{"compound": "Pd4Au", "space_group": "Immm, No. 71", "method": "SevenNet-0 (machine-learned potential)", "modulus of rigidity (Hill average) [GPa]": 41.54, "Young's modulus E in the Hill approximation [GPa]": 115.0, "Poisson's ratio (Hill)": 0.384, "longitudinal sound speed in the polycrystalline material [km/s]": 4.121, "speed of sound (shear waves, polycrystal) [km/s]": 1.790, "elastic Debye temperature θD [K]": 239.2}
{"compound": "Ru5Co7", "space_group": "P3m1, No. 156", "method": "MACE-MPA-0 (machine-learned potential)", "formation enthalpy [eV atom⁻¹]": 0.1}
{"compound": "Li8Rh4AlGa3", "space_group": "P-43m, No. 215", "system": "Hg dopant on a Ga site (Hg(Ga)), 1 in every 6 substituted", "method": "AM05", "DOS near EF (about ±0.4 eV) [states/eV per atom]": 0.330}
{"compound": "IrCoAl2", "space_group": "P4/mmm, No. 123", "system": "(110) surface plane, thickness t = 4.1 Å", "method": "DFT-PBEsol", "DOS near EF (about ±0.2 eV) [states/eV per atom]": 1.180, "spin polarization ratio near the Fermi energy [%]": -51.07, "largest local spin magnetic moment μ_spin [μ_B]": 0.767}
{"compound": "CuC3NH4I", "system": "neutral N vacancy (V(N)) in a sheet, 40-atom simulation cell", "method": "HISS", "computed width of the largest electronic gap close to EF [eV]": 1.390, "computed occupied-unoccupied gap [eV]": 1.089, "net magnetic moment of the simulation cell (spin only) [μ_B]": 1, "largest local spin magnetic moment μ_spin [μ_B]": 0.200}
{"compound": "InAlTe2S", "space_group": "Cm, No. 8", "method": "MACE-MPA-0+D3(BJ) (machine-learned potential)", "V/N [Å³ per atom]": 28}
{"compound": "Cu2GeS3", "space_group": "Cmc21", "method": "DFT-HSE06", "computed minimum direct energy gap [eV]": 1.649, "experiment": "Cu2GeS3 (Cc): band gap = 1.59 eV (exciton photoluminescence)"}
{"compound": "Ti12Al2SnPb", "space_group": "P3m1, No. 156", "method": "DFT-r2SCAN", "mass density [g/cm³]": 5.701, "mean NN distance [Å]": 2.851, "lattice parameter along the a axis [Å]": 5.839, "unit-cell parameter c [Å]": 9.414, "average distance from Sn to its 12 nearest neighbors [Å]": 2.924, "average distance from Pb to its 12 nearest neighbors [Å]": 2.935}
{"compound": "KAgSiF6", "space_group": "P312, No. 149", "system": "neutral interstitial O (O(i)), 27-atom simulation cell", "method": "DFT (LDA)", "net magnetic moment of the simulation cell (spin only) [μ_B]": 2, "largest local spin magnetic moment μ_spin [μ_B]": 0.636}
{"compound": "Fe2GaSi", "space_group": "P4/mmm, No. 123", "method": "DFT-r2SCAN", "lattice parameter along the a axis [Å]": 2.770, "unit-cell parameter c [Å]": 5.667}
{"compound": "MgRh2In", "space_group": "Fm-3m, No. 225", "system": "(110) surface plane, thickness t = 6.6 Å", "method": "DFT-r2SCAN", "γ_surf [J/m2]": 1.7}
{"compound": "CoIn2", "space_group": "I4/mcm, No. 140", "system": "(101) surface plane, thickness t = 6.3 Å", "method": "DFT-PBEsol", "computed band-gap energy [eV]": 0.0}
{"compound": "IrCu2Al4", "space_group": "Cmmm, No. 65", "method": "DFT-r2SCAN", "DOS near EF (about ±0.4 eV) [states/eV per atom]": 0.210}
{"compound": "La6RhSn2", "space_group": "P31m", "system": "neutral La vacancy (12-fold site), 27-atom cell", "method": "PBEsol+DMFT", "maximum PM-phase persistent d-shell moment [μ_B]": 0.049, "max. instantaneous d moment [μ_B]": 1.218}
{"compound": "Zr4ZnN3", "space_group": "P63/mmc, No. 194", "system": "Ni dopant on a Zn site (Ni(Zn)), 1 in every 6 substituted", "method": "BEEF-vdW", "DOS near EF (about ±0.4 eV) [states/eV per atom]": 0.461}
{"compound": "MgPd2Zn", "space_group": "P4/mmm, No. 123", "method": "DFT-r2SCAN", "lattice parameter along the a axis [Å]": 2.967, "unit-cell parameter c [Å]": 6.728, "mass density [g/cm³]": 8.480, "mean NN distance [Å]": 2.662, "minimum interatomic distance [Å]": 2.634}
{"compound": "CaCo2Si2", "space_group": "I4/mmm, No. 139", "system": "(100) surface plane, thickness t = 9.6 Å", "method": "DFT-HSE06", "remark": "doubtful: it includes the strain energy of another functional's geometry", "γ_surf [J/m2]": 2.1}
{"compound": "MnZn2WO6", "space_group": "R3, No. 146", "system": "Cd dopant on a Mn site (Cd(Mn)), 1 in every 4 substituted", "method": "DFT-r2SCAN", "remark": "not the ground state", "net magnetic moment of the simulation cell (spin only) [μ_B]": 15, "largest local spin magnetic moment μ_spin [μ_B]": 4.262}
{"compound": "PdAg5", "space_group": "Cmmm, No. 65", "system": "(100) surface plane, thickness t = 8.1 Å", "method": "r2SCAN+SOC", "work function φ [eV]": 4.4}
{"compound": "TiCoNiCu", "space_group": "P4mm, No. 99", "system": "(110) surface plane, thickness t = 6.3 Å", "method": "DFT-PBEsol", "magnetization M [μB/atom]": 0.1}
{"compound": "PbMn2O6", "space_group": "P-31m, No. 162", "system": "Al dopant on a Mn site (Al(Mn)), 1 in every 6 substituted", "method": "DFT-PBEsol", "remark": "not the ground state", "DOS near EF (about ±0.4 eV) [states/eV per atom]": 0.300, "spin polarization ratio near the Fermi energy [%]": 78.56, "net magnetic moment of the simulation cell (spin only) [μ_B]": 13.81, "largest local spin magnetic moment μ_spin [μ_B]": 2.304}
{"compound": "Mg2ZrO4", "space_group": "Fd-3m", "system": "neutral Mg vacancy, 28-atom cell", "method": "MS-PBEl", "net magnetic moment of the simulation cell (spin only) [μ_B]": 2, "largest local spin magnetic moment μ_spin [μ_B]": 0.376}
{"compound": "Ca3PtAl3Sn2", "system": "(10-10) film, about 12 Å thick (on the ordered crystal's own axes), with Sr for the outermost Ca", "method": "DFT-HSE06", "work function φ [eV]": 2.9}
{"compound": "SrGaSiH", "space_group": "P3m1, No. 156", "system": "(11-20) surface plane, thickness t = 6.2 Å", "method": "DFT-HSE06", "remark": "doubtful: it includes the strain energy of another functional's geometry", "γ_surf [J/m2]": 0.9}